Computed values

According to hybrid DFT (HSE06), tetragonal TlInSe2 (I4/mcm, #140) has a calculated least direct gap of 1.11 eV and a calculated band gap with spin-orbit coupling of 0.90 eV. In the lab, it shows a smallest direct gap of 1.36 eV (TlSe type, single crystal, forbidden direct transition fit, optical absorption) and a band gap of 1.1 eV.
According to r2SCAN+rVV10, Ba2CdSe3 (Pnma) has a volume of 31.1 Å³/atom. When Ba2CdSe3 (Pnma) is measured, the volume is 30.79 Å³/atom (diffraction).
At the DFT (r2SCAN) level, P2-NaCoO2 shows a volume of 9.3 Å³/atom.
According to r2SCAN+rVV10, Ca2Pt2Sn3 (Cmcm) has a formation energy of -0.73 eV/atom.
At the DFT (r2SCAN) level, Fe3Co4Ge (iron cobalt germanide) (P4/nmm, #129) shows a density of 8.57 g/cm³, an energy above competing phases of 2 meV/atom, a cohesive energy of 4.81 eV/atom and a states at Fermi level of 0.22 per eV per atom.
According to the study of a defect (r2SCAN+rVV10, against HSE06's band edges), fluorine in an interstitial position (F_i) in Ag2CdSiTeSe3 (Cm, #8) has a defect's formation energy in mid-gap, under the growth that favours it of 0.98 eV and an interstitial's formation energy in mid-gap, from its element of -3.02 eV.
According to the study of adsorption in HSE06 (starting from r2SCAN's structures), a (011)-oriented surface of BaCdO2 (barium cadmium oxide) (Pnma, #62) has an adsorption energy of F by HSE06 of 0.50 eV.
According to r2SCAN+U, Cu3VO6 (copper vanadium oxide) (Cmc21, #36) has a volume of 12.5 Å³/atom.
At the DFT (r2SCAN) level, LiTaN2 (R-3m) shows a formation energy of -1.23 eV/atom.
At the r2SCAN+rVV10 level, the (010) surface of Cd5Te4Se (Imm2) shows a surface energy of 0.37 J/m2.
According to DFT (r2SCAN), a (01-12)-oriented surface of Nd2Fe4Co13 intermetallic (R3m, #160) has a surface energy of 2.05 J/m2.
According to hybrid DFT (HSE06), orthorhombic BaNb2O6 (C2221, #20) has a volume of 13.8 Å³/atom. Experiment gives it a volume of 13.76 Å³/atom (diffraction).
According to DFT (r2SCAN), Sm2FeIr3 intermetallic (R-3m, #166) has a formation energy of -0.72 eV/atom.
At the DFT (r2SCAN) level, a (110)-oriented surface of TlMgF3 (thallium magnesium fluoride) (Pm-3m, #221) shows a surface energy of 0.59 J/m2.
At the DFT (r2SCAN) level, Hf36NiSi17C18 (Amm2, #38) (treated as non-magnetic) shows a volume of 15.5 Å³/atom.
At the DFT-PBEsol level, Ti2Te (titanium telluride) (Pnma, #62) shows a formation energy of -0.53 eV/atom.
At the r2SCAN+rVV10 level, CaFe2P2 (I4/mmm) shows a largest atomic moment of 2.14 μB, a magnetisation of 0.00 T, a size of the spin polarisation at Fermi level of 0.00 % and a lead of parallel spins over the best other order of -33 meV per magnetic atom.
According to DFT (r2SCAN), glaserite-type K3YV2O8 has a net magnetic moment of 0.00 μB/atom.
According to DFT (r2SCAN), NbAg8Ge7Si8P24 (Cm, #8) has a volume of 20.2 Å³/atom.
At the r2SCAN+U level, interstitial H in CaFeO2 (P-421m) shows a volume that one added H atom takes up of 3.1 Å³.
At the DFT (r2SCAN) level, a (0001)-oriented surface of Ca2Au6Sb (calcium gold antimonide) (P-3m1, #164) shows a surface energy of 0.64 J/m2.
According to hybrid DFT (HSE06), Na2SnO3 (sodium tin oxide) (C2/m, #12) has a calculated least direct gap of 4.51 eV, a calculated band gap with spin-orbit coupling of 4.41 eV, a density of 4.88 g/cm³ and an energy above competing phases of -90 meV/atom. As measured, Na2SnO3 (C2/c) has a band gap of 4.2 eV (powder, diffuse reflectance at room temperature).
At the hybrid DFT (HSE06) level, Hg3BeS4 (mercury beryllium sulfide) (I-42m, #121) shows a calculated least direct gap of 1.38 eV.
At the the study of adsorption in HSE06+D4 (starting from r2SCAN's structures) level, a (010)-oriented surface of Hf3GaN (hafnium gallium nitride) (Cmcm, #63) shows an adsorption energy of H by HSE06+D4 of -1.348 eV.
According to DFT (r2SCAN), the (210) half-Heusler CePtBi surface has a surface energy of 0.99 J/m2.
According to DFT (r2SCAN), YZnSn2 (P4/nmm) (face: (0 0 1)) has a surface energy of the lowest termination of (001) of 0.53 J/m² and a work function of the lowest termination of (001) of 4.31 eV.
According to r2SCAN+rVV10, La6Ge2AsTe3 (C2/m, #12) has a volume of 32.2 Å³/atom.
According to DFT (r2SCAN), CeMg2Rh3 intermetallic (P-3m1, #164) has a net magnetic moment of 0.00 μB/atom.
At the DFT (r2SCAN) level, PuCo2B2 (plutonium cobalt boride) (I4/mmm, #139) shows a largest atomic moment of 4.69 μB, a magnetisation of 0.98 T and a size of the spin polarisation at Fermi level of 47 %.
According to r2SCAN with independent particles and HSE06's gap, where absorption reaches 1 per μm, Ni2GeO4 (Fd-3m) (gap: HSE06, wavelength: 589, thickness: 500) (remark: 0.36 eV above the gap) has a photon energy at which absorption reaches 1 per μm of 4.24 eV.
According to DFT (r2SCAN), Ba4Hf3O10 (I4/mmm) has a density of 7.87 g/cm³, an energy above competing phases of 0 meV/atom and a cohesive energy of 6.85 eV/atom.
According to DFT (r2SCAN), Mn5As4 (manganese arsenide) (Cmc21, #36) has a largest atomic moment of 4.00 μB, a magnetisation of 0.28 T, a size of the spin polarisation at Fermi level of 6 % and a lead of parallel spins over the best other order of -107 meV per magnetic atom.